Computed values

double perovskite LuBa2SbO6 by an estimate of Ce³⁺'s light (r²SCAN+U ΔSCF and a learned potential's force constants) -> estimated Stokes shift for trivalent cerium 0.20 eV, estimated PL linewidth of each Ce(III) doublet component at room temperature 188 meV
trigonal ordered Mg0.2Zn0.8O [P3m1] by the study of doping limits (r²SCAN, against HSE06's band edges) -> p-type doping limit relative to the valence band maximum 0.08 eV